First-principles data

B19 TiPd in Pmma, No. 51 / vdW-DF3-opt2 / magnetic moment 0.00 μB/atom
cristobalite-type BPO4 in I-4, No. 82 / vdW-DF3-opt2 / calculated band gap 7.28 eV
normal spinel MgAl2O4 / revPBE / electronic permittivity 3.09 [lab value: electronic permittivity = 3 (from n squared)]
sillenite-type Bi12SiO20 / GGA-PBE / volume 16.5 Å³/atom [lab value: volume = 15.63 Å³/atom (diffraction)]
beta-FeB in Pnma, No. 62 / r²SCAN / lattice constant a 5.488 Å / lattice constant b 2.926 Å / lattice constant c 4.050 Å [lab value: a = 5.493 Å (polycrystal, XRD, on the paper's own axes)]
WB4 in P63/mmc / vdW-DF-cx / volume 8.3 Å³/atom
hexagonal Mo5Ge3 in P6_3/mcm, No. 193 / rev-vdW-DF2 / spin moment of Mo 0.00 μB
xenotime YPO4, with r2SCAN cell and atomic positions / CAM-B3LYP / calculated least direct gap 11.31 eV [lab value: optical gap = 8.55 eV (powder, 7 K, exciton peak in VUV luminescence excitation spectrum)]
beta-ThSi2 / GGA-PBE / formation energy -0.62 eV/atom [lab value: formation enthalpy = -174.1 kJ/mol (hexagonal, 298 K)]
rock-salt BaS in Fm-3m, No. 225 / LAK / bulk modulus 46 GPa [lab value: bulk modulus = 55.6 GPa]
orthorhombic K2SO4 / vdW-DF-cx / bulk modulus 30 GPa
tetragonal TiAu2 in I4/mmm, No. 139 / RPBE / volume 17.6 Å³/atom [lab value: volume = 16.74 Å³/atom (diffraction)]
skutterudite IrAs3 / r2SCAN+D3 / lattice constant a 8.477 Å [lab value: a = 8.467 Å]
cubic Laves phase YIr2 / HSE06 / formation energy -0.87 eV/atom [lab value: formation enthalpy = -178 kJ/mol (give or take 0.029, by direct-synthesis calorimetry)]
NiTa2O6 in P42/mnm / revTPSS / spin moment of Ni 1.59 μB [lab value: ordered moment = 1.93 μB (tri-rutile, for Ni, 2 K, neutron powder diffraction)]
Ni3S2 in R32 / PBE0 / Debye temperature 457 K